According to WC, WVO₄ [Cmmm] (+2.4% uniaxial strain parallel to [100]) has a volume of 10.6 Å³/atom.

At the MEAM (force field) level, α-Ti [P6₃/mmc] shows a bulk modulus of 110 GPa. Measurements on Ti (P63/mmc) find a bulk modulus of 105.1 GPa (isothermal).

At the DFT-PBEsol level, Pb₂HfTiO₆ [I4mm] shows a volume of 13.1 Å³/atom.

According to PET-OMat-S (machine-learned potential), YScInN₃ [Imm2] has a lowest optical phonon at the zone centre (negative if imaginary) of 116.6 cm⁻¹.

At the DFT-PBEsol level, TaNbVN₃ [Amm2] shows a volume of 9.9 Å³/atom.

According to DFT-PBE, Ba₃SnTi₂O₉ [Cmmm] has an electron effective mass of 2.06 m_e.

According to rigid-ion Morse (force field), Sr2ZrTiO6 [I4/m] (-0.5% uniaxial strain along [001]) has an energy relative to the unstrained cell of 0.225 meV/atom and a uniaxial stress, positive in tension of -1.114 GPa.

According to DFT-PBE, CsMnI₃ [P6₃/mmc] (under biaxial strain of +3% in the (0001) plane) has a volume of 44.5 Å³/atom. In experiments on unstrained CsMnI3 (P63/mmc), the volume is 40.42 Å³/atom (diffraction).

At the DFT-PBE level, TaAs [I4₁md] ((001) plane strained biaxially by -2.25%, remaining dimensions unchanged) shows an energy relative to the unstrained cell of 25.90 meV/atom and a mean in-plane stress, positive in tension of -10.94 GPa.

At the hybrid DFT (HSE06) level, 2H-WTe2 [P63/mmc] shows a calculated smallest direct gap of 1.350 eV.

At the DFT (r2SCAN) level, NbO [Pm-3m] shows a volume of 12.5 Å³/atom. Measurements on NbO (Pm-3m) find a volume of 12.44 Å³/atom (diffraction).

According to rigid-ion Morse (force field), a two-dimensional crystal of NiO (biaxially strained in plane by -2%) (remark: without LO-TO splitting) has a highest zone-center phonon of 593 cm-1.

According to GFN1-xTB (tight binding), SnSi₃C₂Ge₂ [Cm] has a volume of 17.0 Å³/atom.

At the DFT (LDA) level, Mg₂STe [P3m1] shows a lattice constant a of 4.239 Å, a lattice constant c of 6.880 Å, a density of 3.230 g/cm³ and a mean distance to the nearest neighbour of 2.511 Å.

At the AM05 level, LaScB₂Te₆ [R3̄] (remark: doubtful: it includes the strain energy of another functional's geometry) shows a formation energy of -0.34 eV/atom.

According to MACE-MPA-0 (machine-learned potential), Cd₆Sb₃As [R3̄m] has a bulk modulus of 34 GPa.

According to hybrid DFT (HSE06), a two-dimensional crystal of VZrSe₄ (biaxially strained in plane by +1.2%) has a calculated band gap of 0.00 eV.

According to PBE+D3(BJ), Sn₂SSe₃ [P3̄m1] (+1% uniaxial strain parallel to [11̄00]) has a calculated band gap of 0.47 eV.

According to AM05, FeInO₃ [R32] has a largest spin moment on one atom of 3.785 μB.

According to WC, zinc-blende InP [F-43m] has a shear modulus (Hill average) of 32.44 GPa, a Young's modulus (Hill average) of 83.91 GPa, an elastic constant C11 of 95.56 GPa, an elastic constant C12 of 53.65 GPa and an elastic constant C44 of 43.48 GPa. When InP (F-43m) is measured, the shear modulus is 33 GPa, the Young's modulus is 93.8 GPa (zincblende, isotropic polycrystal average), the C11 is 101.1 GPa (zincblende, 300 K), the C12 is 57.6 GPa (cubic ZnS structure) and the C44 is 46 GPa.

At the DFT-PBEsol level, LiAuF₆ [R3̄] (under biaxial strain of -0.8% in the (0001) plane) shows a volume of 12.5 Å³/atom.

According to DFT (r2SCAN), Mo2CuCo [P3m1] has a volume of 13.8 Å³/atom.

According to RPBE, LaZrNO2 [Pmma] has an electron effective mass of 0.53 m_e.

At the DFT (LDA) level, ScInAl₂As₄ [P3m1] ((0001) plane strained biaxially by +1.5%, remaining dimensions unchanged) shows a hole mass (harmonic mean over directions) of 0.296 m_e, an energy relative to the unstrained cell of 4.893 meV/atom and a mean in-plane stress, positive in tension of 2.099 GPa.

At the DFT (r2SCAN) level, NbRh6Ge6 [P6/mmm] (remark: doubtful: it includes the strain energy of another functional's geometry) shows a formation energy of -0.37 eV/atom.

At the PET-MAD-S 1.6 (machine-learned potential) level, TaWMo₂N₄ [P3m1] shows a bulk modulus of 255 GPa.

At the LAK level, ZrN [P6₃/mmc] (remark: doubtful: it includes the strain energy of another functional's geometry) shows an energy relative to the rocksalt structure of 328.9 meV/atom.

According to hybrid DFT (HSE06), InGa₄N₅ [I4̄m2] has a calculated band gap of 2.20 eV. In the lab, In0.20Ga0.80N (alloy, P63mc) shows a band gap of 2.4 eV (film, 298 K, n-type, corrected for Fermi energy using interpolated electron mass, resonant Raman scattering).

At the DFT-PBE level, Nb2CSi [Pmmn] (at 12 GPa) shows a lattice constant a of 3.057 Å, a lattice constant b of 4.685 Å, a lattice constant c of 7.509 Å, a density of 6.976 g/cm³, a mean distance to the nearest neighbour of 2.219 Å and a shortest distance from Nb to its first shell of neighbours of 2.096 Å.

According to DFT-PBEsol, Co₄GeSi₃ [R3] (applied [0001]–[112̄0] shear of +0.75%) has an energy relative to the unstrained cell of 0.221 meV/atom and a shear stress of 0.863 GPa.

At the DFT-PBE level, Ge₂CSe₆ [C222] (at 3 GPa) shows a lattice constant a of 6.151 Å, a lattice constant b of 12.12 Å, a lattice constant c of 6.880 Å, a density of 4.086 g/cm³, a mean distance to the nearest neighbour of 2.167 Å and a shortest distance from C to its first shell of neighbours of 1.992 Å.

According to DFT-PBEsol, orthorhombic CrB (under biaxial strain of +1.6% in the (001) plane) has a longest distance from Cr to its first shell of neighbours of 2.288 Å and a strain normal to the (001) plane of -0.884 %.